Computed values

[DFT-HSE06] IrN2 (P21/c), +1.2% biaxial strain in the (010) plane: a = 4.860 Å, length of lattice vector b = 4.856 Å, c-axis length = 4.901 Å, volumetric mass density = 13.30 g/cc, mean nearest-neighbor separation = 1.623 Å, minimum distance from N to its nearest neighbors = 1.420 Å
[HSE06+D3] CuC2N3 (Cmcm): a = 3.577 Å, length of lattice vector b = 6.214 Å, c-axis length = 15.64 Å, volumetric mass density = 2.476 g/cc, mean nearest-neighbor separation = 1.290 Å [lab value: a = 3.563, b = 6.111, c = 15.259 Å (293 K, powder X-ray diffraction, on the paper's own axes)]
[r²SCAN+D3(BJ)] 1T-SnSe2 (P-3m1), -1.5% biaxial strain in the (0001) plane: a = 3.769 Å, c-axis length = 6.299 Å, volumetric mass density = 5.930 g/cc, mean nearest-neighbor separation = 2.697 Å, minimum distance from Se to its nearest neighbors = 2.697 Å, longest Se–neighbour distance in the first coordination sphere = 2.697 Å [lab value: unstrained SnSe2 (CdI2-type layered, P-3m1): a = 3.83 Å (single crystal, HRTEM); unstrained SnSe2 (trigonal, P-3m1): density = 6.01 g/cm³]
[DFT-r2SCAN] ScGaAl2N4 (P3m1), -0.5% uniaxial strain along [0001]: a = 3.219 Å, c-axis length = 10.33 Å, volumetric mass density = 4.023 g/cc, mean nearest-neighbor separation = 1.927 Å, minimum distance from Al to its nearest neighbors = 1.892 Å, longest Al–neighbour distance in the first coordination sphere = 1.940 Å
[DFT-r2SCAN] Ag1 Al1 Si1 Te4 (I-4, tetragonal): a = 6.160 Å, c-axis length = 11.47 Å, volumetric mass density = 5.136 g/cc, mean nearest-neighbor separation = 2.591 Å
[DFT-r2SCAN] tetragonal molybdenum digermanide, +1.6% uniaxial deformation along [001]: a = 3.309 Å, c-axis length = 8.321 Å, volumetric mass density = 8.790 g/cc, mean nearest-neighbor separation = 2.685 Å, minimum distance from Ge to its nearest neighbors = 2.679 Å, longest Ge–neighbour distance in the first coordination sphere = 2.821 Å [lab value: unstrained MoGe2 (β, I4/mmm): a = 3.313, c = 8.195 Å (X-ray diffraction); unstrained MoGe2 (β, MoSi2 type, I4/mmm): density = 8.91 g/cm³ (X-ray)]
[DFT-r2SCAN] Ag2 Au1 (C2/m, monoclinic): a = 10.84 Å, length of lattice vector b = 2.876 Å, c-axis length = 6.949 Å, volumetric mass density = 13.15 g/cc, mean nearest-neighbor separation = 2.876 Å, lattice angle β of the conventional cell = 105.9 deg
[DFT-r2SCAN] B4 P3 Sb1 (Amm2, orthorhombic), +0.75% uniaxial deformation along [001]: a = 3.327 Å, length of lattice vector b = 6.674 Å, c-axis length = 9.541 Å, volumetric mass density = 4.044 g/cc, mean nearest-neighbor separation = 1.994 Å, minimum distance from Sb to its nearest neighbors = 2.153 Å
[DFT-r2SCAN] Cu1 Ni1 Ti1 (I4mm, tetragonal): a = 3.104 Å, c-axis length = 7.864 Å, volumetric mass density = 7.457 g/cc, mean nearest-neighbor separation = 2.531 Å
[DFT-r2SCAN] Co1 Si2 W1 Zr1 (I-4m2, tetragonal), -3% (110) biaxial strain: a = 3.735 Å, c-axis length = 10.55 Å, volumetric mass density = 8.821 g/cc, mean nearest-neighbor separation = 2.424 Å, minimum distance from Zr to its nearest neighbors = 2.804 Å, longest Zr–neighbour distance in the first coordination sphere = 2.939 Å
[DFT-r2SCAN] Al1 As2 Ga2 P1 (I-4m2, tetragonal), +0.8% (001) biaxial strain: a = 3.991 Å, c-axis length = 16.66 Å, volumetric mass density = 4.345 g/cc, mean nearest-neighbor separation = 2.421 Å, minimum distance from As to its nearest neighbors = 2.448 Å, longest As–neighbour distance in the first coordination sphere = 2.452 Å
[DFT-HSE06] Br4 K1 Pd1 Rb1 (Pmmm, orthorhombic), 6 GPa: a = 4.002 Å, length of lattice vector b = 6.963 Å, c-axis length = 7.071 Å, volumetric mass density = 4.640 g/cc, mean nearest-neighbor separation = 2.642 Å, minimum distance from K to its nearest neighbors = 3.150 Å